GGA-PBEsol run on Mg3SeTe2 (space group I-4m2, No. 119) finished: V/N = 30.8 Å3/atom
GGA-PBEsol run on GeC (space group P3m1), -1.5% biaxial strain in the (0001) plane finished: V/N = 11.6 Å3/atom
LDA+U run on Mg2SSe (space group P3m1) finished: V/N = 23.5 Å3/atom
GGA-PBEsol run on Y2CoIn8 (space group P4/mmm, No. 123) finished: V/N = 22.6 Å3/atom
MACE-MPA-0 (machine-learned potential) run on Al4MgZnS8 (space group F-43m) finished: V/N = 18.7 Å3/atom
GGA-PBEsol run on Hf3TiO8 (space group C222, No. 21) finished: V/N = 13.2 Å3/atom
PET-OMAD-S (machine-learned potential) run on K2TaNbO6 (space group Fm-3m) finished: V/N = 12.7 Å3/atom
GFN1-xTB (tight binding) run on ZrTi3O8 (space group C222), -1% uniaxial strain along [001] finished: V/N = 10.8 Å3/atom
SCAN run on SrPbTi2O6 (space group P4/mmm, No. 123) finished: V/N = 12.1 Å3/atom
GGA-PBEsol run on NbWGe2Si2 (space group Cm, No. 8) finished: V/N = 14.6 Å3/atom
GGA-PBE run on CaPbTe2 (space group P4/mmm, No. 123), +1.6% biaxial strain in the (001) plane finished: V/N = 35.2 Å3/atom
GGA-PBEsol run on CoCu3 (space group R-3m, No. 166), -4.5% biaxial strain in the (11-20) plane finished: V/N = 10.6 Å3/atom
GGA-PBEsol run on cubic SrTiO3, +2.4% biaxial strain in the (110) plane finished: V/N = 12.2 Å3/atom [lab value: unstrained SrTiO3 (Pm-3m): volume 11.91 Å³/atom (diffraction)]
MACE-MPA-0 (machine-learned potential) run on Sr2SnRuO6 (space group I4/m) finished: V/N = 13.2 Å3/atom
PET-OMat-S (machine-learned potential) run on Hf (space group Fm-3m, No. 225) finished: V/N = 22.4 Å3/atom [lab value: Hf (P63/mmc): volume 22.38 Å³/atom (diffraction)]
r²SCAN run on rutile IrO2, -2% uniaxial strain along [001] finished: V/N = 10.5 Å3/atom [lab value: unstrained IrO2 (P42/mnm): volume 10.68 Å³/atom (diffraction)]